First-principles data

CrGeOS (P1, no. 1)
functional: DFT-r2SCAN
3d orbital population per Cr atom (occupied states): 4.5
occupied Cr 3d band center relative to the valence band maximum: -1.87 eV
4s orbital population per Ge atom (occupied states): 1.5
occupied Ge 4s band center relative to the valence band maximum: -7.03 eV
4p orbital population per Ge atom (occupied states): 1.6
occupied Ge 4p band center relative to the valence band maximum: -4.29 eV

BaSr₃Ag (Pm3̄m, no. 221)
functional: DFT-r2SCAN
asymmetry parameter η of the Sr EFG tensor: 0.00

In₀.₆₂₅Ga₀.₃₇₅As₀.₆₈₇₅Sb₀.₃₁₂₅/AlGaSb (93.75% Al) heterojunction, pseudomorphic on InAs(001)
functional: HSE06 with spin–orbit coupling
conduction band lineup (second layer measured from the first layer): 1.114 eV
computed band gap E_g of the first layer: 0.216 eV

Li₅NpSe₅ (C2/m, no. 12)
functional: DFT-r2SCAN
computed fundamental gap including spin–orbit effects: 0.57 eV

2D layered perovskite caesium antimony iodide
functional: revTPSS
volume per atom: 47.8 Å³ per atom
measured: volume 46.04 Å³/atom (diffraction)

Sr2IrAu3Ga4 (P-4m2), 193Ir Mössbauer spectrum
functional: DFT-r2SCAN
Ir quadrupole splitting: -0.67 mm/s
V_zz(Ir): -4.36 ×10²¹ V/m²
asymmetry parameter η of the Ir EFG tensor: 0.00

rubidium bromate (R3m, no. 160), valence-band holes
functional: HSE06 with spin–orbit coupling
Seebeck coefficient (1e+18 cm⁻³ doping, 900 K): 749 μV/K
Seebeck coefficient (1e+19 cm⁻³ doping, 900 K): 551 μV/K
Seebeck coefficient (1e+20 cm⁻³ doping, 900 K): 355 μV/K
Seebeck coefficient (1e+21 cm⁻³ doping, 900 K): 174 μV/K

BaTcF6 (R-3)
functional: r2SCAN with spin–orbit coupling
magnetocrystalline anisotropy energy per unit volume: -1.28 MJ/m³
E_MAE: -0.91 meV per magnetic atom